How well do first-principles methods describe TbCuGe (P63mc)?

### Lattice constant a
| source | value | notes |
|---|---|---|
| GGA-PBEsol | 4.202 Å | calculated |
| measured | 4.249 Å | polycrystal, 300 K, powder XRD |